Calculated properties

- cubic BaCa2Mg in Fm-3m, No. 225: HSE06 V/N 39.9 Å³ per atom
- rhombohedral BaBiO3 in R-3: optB88-vdW V/N 17.4 Å³ per atom [experimental value: volume 16.58 Å³/atom (diffraction)]
- orthorhombic PdSbAs in Pmn21, No. 31: HSE06 (remark: without LO-TO splitting) ω_max(Γ) 236 cm⁻¹
- trigonal Cd4HgZnTe6 in P3m1, No. 156: PBEsol calculated Eg^dir 0.262 eV
- tetragonal InGa2PSb2 in I-4m2, No. 119, on the lattice of InGa2PAs2: r2SCAN average nearest-neighbor distance 2.442 Å, ⟨dNN⟩ (Sb site, 4-fold coordination) 2.571 Å
- monoclinic TaSb4 in C2/c, No. 15, on the lattice of VSb4: PET-OMat-S (machine-learned potential) (remark: without LO-TO splitting) ω_max(Γ) 211 cm⁻¹
- Mg2LaYNi4Ga4 in C2/m: PET-OMat-S (machine-learned potential) bulk elastic modulus 85 GPa
- MoWAu10 in C2/m: AM05 magnetic moment 0.11 Bohr magnetons per atom
- monoclinic BaSrGe4P4 in P2/m, No. 10: LDA (remark: doubtful: it includes the strain energy of another functional's geometry) alloy formation enthalpy from the R-3m parent compounds SrGe2P2 and BaGe2P2 2.784 meV atom⁻¹
- cubic TaMoW2 in Fm-3m, No. 225: HISS mean Fermi velocity ⟨vF⟩ 9.238 10⁵ m/s, G_VRH 117.8 GPa, VRH Young's modulus 312.5 GPa, second-order elastic constant C11 513.5 GPa, second-order elastic constant C12 192.2 GPa, second-order elastic constant C44 95.57 GPa
- trigonal InAl3N3P in P3m1, No. 156: r2SCAN calculated E_gap 0.00 eV
- ZrTiNSe in P-6m2: r2SCAN DOS near EF (about ±0.2 eV) 0.407 states/eV per atom
- Mn2Fe2HfZrSi4 in C222, +3.6% shear strain between [010] and [001]: r2SCAN lowest zone-center optical phonon frequency (negative if imaginary) 108.4 cm⁻¹
- rhombohedral ZnAlAsSe in R3m, No. 160, -0.5% biaxial strain in the (0001) plane: PBEsol+D3 E(ε) − E(0) 0.527 meV atom⁻¹, average in-plane stress (tensile positive) -0.758 GPa
- Sn8GeSi in I-4: r2SCAN cell parameter a 10.06 Å, lattice constant c 6.372 Å, mass per unit volume 5.413 g/cm³, average nearest-neighbor distance 2.638 Å
- L12 TiRh3: r2SCAN lowest zone-center optical phonon frequency (negative if imaginary) 166.3 cm⁻¹
- hexagonal W3V2C5 in P-6m2, No. 187: r2SCAN-L V/N 10.1 Å³ per atom
- monoclinic Ti2Al3 in C2/m, No. 12: r2SCAN+SOC V/N 16.1 Å³ per atom
- rhombohedral HgInPTe in R3m, No. 160: PBEsol formation energy -0.13 eV/atom
- rhombohedral Mg3ScGaO6 in R3m, No. 160: r2SCAN hole eff. mass (directional harmonic avg.) 1.315 m_0
- monoclinic Cs2SrSn2Se2S2 in C2/m, No. 12: HSE06 (remark: doubtful: the cell and its end members may not have kept one structure) alloy formation enthalpy from the C2/m parent compounds Cs2SrSn2Se4 and Cs2SrSn2S4 -0.554 meV atom⁻¹
- Cs3RbS2 in P-4m2, at 0.5 GPa: v2-sregTM calculated E_gap 1.77 eV
- WC-type VN: HSE06 DOS near EF (about ±0.4 eV) 0.073 states/eV per atom
- cubic Sr3BiBr3 in Pm-3m, No. 221: GLLB-SC hole eff. mass (directional harmonic avg.) 0.406 m_0
- monoclinic Ta10AgAu in C2/m, No. 12: PBEsol cell parameter a 6.808 Å, b lattice parameter 9.165 Å, lattice constant c 6.923 Å, mass per unit volume 16.77 g/cm³, average nearest-neighbor distance 2.805 Å, conventional unit cell angle β 104.2 degrees
- tetragonal TlAlS2 in I-4m2, No. 119: PET-MAD-S 1.6 (machine-learned potential) V/N 23.2 Å³ per atom
- tetragonal V4GaPb in P4/mmm, No. 123: HSE06 formation energy -0.04 eV/atom
- rhombohedral Hf2CSe in R-3m, No. 166: r2SCAN DOS near EF (about ±0.2 eV) 0.282 states/eV per atom, mean Fermi velocity ⟨vF⟩ 3.638 10⁵ m/s, polarization-averaged intraband plasma energy 2.515 eV, Drude plasma frequency for light polarized in the basal plane 3.006 eV, ρ0λ within the basal plane 25.84 10⁻¹⁶ Ω m²
- orthorhombic Ba2Au3Ga in Pmm2, No. 25: r2SCAN lowest zone-center optical phonon frequency (negative if imaginary) 47.49 cm⁻¹
- ScGe in Cmcm, +4.5% shear strain between [001] and [100]: HISS calculated E_gap 0.00 eV
- monoclinic LiSeS7 in Cm, No. 8: HSE06+D3(BJ) formation energy -0.17 eV/atom
- cubic Hf4N in Pm-3m, No. 221, -1.5% uniaxial strain along [001]: HSE06 (remark: without LO-TO splitting) ω_max(Γ) 511 cm⁻¹